When Cd2ZnCl6 (P-3m1) (+1.5% uniaxial strain along [11-20]) is calculated with PBE+D3(BJ), the volume is 23.9 Å³/atom.

We ran PET-OMat-S (machine-learned potential) on ordered W0.75Mo0.25O3 (Pmm2, No. 25) (ε_[001] = -1.5%, uniaxial) and found that its volume is 14.2 Å³/atom.

We ran PET-OMat-S (machine-learned potential) on Al7MoPt3W (P312, No. 149) (-3% (11-20) biaxial strain) and found that its volume is 14.9 Å³/atom.

We ran PET-OMat-S (machine-learned potential) on HfPtSi2 (Pmma, No. 51) and found that its volume is 16.3 Å³/atom.

When Ba2O6TiZr (P4/mmm, No. 123) is calculated with PBEsol, the volume is 13.6 Å³/atom.

We ran LDA on dicobalt silicate (I-42m, No. 121) and found that its volume is 11.6 Å³/atom. Experiment gives Co2SiO4 (Pnma) a volume of 10.54 Å³/atom (diffraction).

We ran PBE on Cd8SSe4Te3 (P3m1) (+1% biaxial strain in the (0001) plane) and found that its volume is 32.0 Å³/atom.

We ran PET-OMAD-S (machine-learned potential) on common salt and found that its volume is 22.1 Å³/atom. Measurements on it find a volume of 21.99 Å³/atom (293 K, diffraction).

We ran PBE on Cd2HgTe3 (I-4m2) and found that its volume is 36.2 Å³/atom.

We ran PET-OMAD-S (machine-learned potential) on hexagonal-diamond Ge (P63/mmc) and found that its volume is 22.8 Å³/atom. Experimentally, Ge (Fd-3m) has a volume of 22.63 Å³/atom (diffraction).

We ran PBE+U on BaSrMn2O6 (P63/mmc) and found that its volume is 12.7 Å³/atom.

When MnP-type NiSi (Pnma) is calculated with PBE, the volume is 12.2 Å³/atom. As measured, it has a volume of 12.15 Å³/atom (diffraction).

We ran GFN1-xTB (tight binding) on As4In6PSb (P3m1, No. 156) (ε_[0001] = +1.2%, uniaxial) and found that its volume is 28.9 Å³/atom.

When Fe3MoO12Sr4 (P4/mmm, No. 123) (ε_[100] = -3%, uniaxial) is calculated with PET-OMat-S (machine-learned potential), the volume is 12.3 Å³/atom.

We ran SevenNet-l3i5 (machine-learned potential) on NiRhAl3 (P3m1) and found that its volume is 14.8 Å³/atom.

We ran MACE-MPA-0 (machine-learned potential) on cobalt diantimonide (Pnnm, No. 58) and found that its volume is 20.7 Å³/atom.